ZnTe (P63/mmc) by r2SCAN -> average volume per atom 23.7 A^3/atom [measured: ZnTe (F-43m): volume = 28.22 Å³/atom (diffraction)]
calcium metatantalate (C2/m, no. 12) by PBEsol -> static dielectric constant ε0 13.7 [measured: CaTa2O6 (phase not stated): static permittivity = 21.2 (ceramic, sintered at 1600 C)]
La4NiGa3 (Pmm2, no. 25) by r²SCAN+rVV10 -> average volume per atom 26.0 A^3/atom
Cu2Si (Immm, no. 71) by PET-OMat-S (machine-learned potential) -> E_form 0.01 eV/atom
CaAu3Si (I4mm, no. 107) by PBEsol -> calculated band-gap energy 0.00 eV
In2B4As3Sb3 (P3m1, no. 156) by PET-MAD-S 1.6 (machine-learned potential) -> elastic stiffness constant C44 35.23 GPa, ν (Hill average) 0.259, Vickers hardness predicted by an empirical model 7.063 GPa, polycrystalline longitudinal sound velocity 4.959 km/s, speed of sound (shear waves, polycrystal) 2.828 km/s, ΘD (elastic) 342.4 K
Rb2PdAsP (P21/m, no. 11) by DD-RSH-CAM -> calculated band-gap energy 1.94 eV
Sr8RuPt3 (Pm-3m, no. 221) by MACE-MPA-0 (machine-learned potential) -> incompressibility 31 GPa